Simulation summary

Pb2SnTiO6 (space group P4/mmm), at 12 GPa by GLLB-SC → computed smallest direct gap 4.293 eV
wolframite InTaO<sub>4</sub> by DFT (PBEsol) → lowest optical phonon at the zone centre (negative if imaginary) 106.2 cm⁻¹, mean electronic relative permittivity 4.936, long-wavelength refractive index (mean over directions) 2.222
zinc blende GaN by mBJ → computed band gap 2.71 eV [experiment: band gap = 3.23 eV (zincblende, direct, modulated photoreflectance)]
hexagonal TaSTe (space group P-6m2, no. 187) by PET-OMat-S (machine-learned potential) (remark: doubtful: it includes the strain energy of another functional's geometry) → energy of formation -0.61 eV per atom
monoclinic ordered Ga<sub>1.5</sub>Al<sub>0.5</sub>O<sub>3</sub> (space group Cm, no. 8), [001] axis strained uniaxially by +1% by SevenNet-0+D3(BJ) (machine-learned potential) → energy relative to the unstrained cell 0.663 meV/atom, uniaxial stress, positive in tension 2.048 GPa
alpha-Si<sub>3</sub>N<sub>4</sub>, (0001) plane strained biaxially by -1.6% by PBE+D3(BJ) → computed smallest direct gap 5.053 eV [experiment: unstrained Si3N4 (P31c): optical gap = 5.6 eV (powder, diffuse reflectance edge)]
orthorhombic InNa<sub>7</sub>O<sub>4</sub> (space group Cmmm, no. 65) by DFT (PBE) → energy of formation -0.99 eV per atom
monoclinic ordered Ga<sub>0.5</sub>Al<sub>0.5</sub>P<sub>0.75</sub>As<sub>0.25</sub> (space group Cm, no. 8), [001] axis strained uniaxially by +0.5% by DFT (PBE) → computed band gap 1.18 eV
tetragonal ordered Na<sub>0.5</sub>Li<sub>0.5</sub>GaTe<sub>2</sub> (space group P-42<sub>1</sub>m, no. 113) by WC → computed band gap 0.00 eV
paraelectric LiNbO<sub>3</sub> (space group R-3c, no. 167) by DFT (PBEsol) → hole mass (harmonic mean over directions) 1.803 m_e
orthorhombic Fe<sub>2</sub>CoNi (space group Pmmm, no. 47) by DFT-LDA → density of states within about 0.2 eV of the Fermi level 1.630 states/eV per atom, mean Fermi velocity 1.984 10⁵ m/s, spin polarisation near the Fermi level 35.74 %, largest spin moment on one atom 1.714 μB
tetragonal SrSi<sub>2</sub>Ge (space group P4/mmm, no. 123), under 0.5 GPa by revPBE (remark: doubtful) → density of states within about 0.2 eV of the Fermi level 0.277 states/eV per atom, mean Fermi velocity 6.175 10⁵ m/s
WV2CN2 (space group No. 38), +3% biaxial strain in the (001) plane by DFT (PBEsol) → density of states within about 0.2 eV of the Fermi level 0.112 states/eV per atom, mean in-plane stress, positive in tension 23.09 GPa
trigonal BeCl<sub>2</sub> (space group P-3m1, no. 164) by PET-OMAD-S+D3(BJ) (machine-learned potential) → shear modulus (Hill average) 16.03 GPa, Young's modulus (Hill average) 41.48 GPa, energy relative to the Ibam structure 178.8 meV/atom, Poisson's ratio (Hill average) 0.294
orthorhombic GeSi<sub>11</sub> (space group Pmm2, no. 25), [010] axis strained uniaxially by +2% by DFT (PBEsol) → lowest optical phonon at the zone centre (negative if imaginary) 91.44 cm⁻¹
cubic Mo<sub>2</sub>Ir (space group Fm-3m, no. 225) by WC → computed band gap 0.00 eV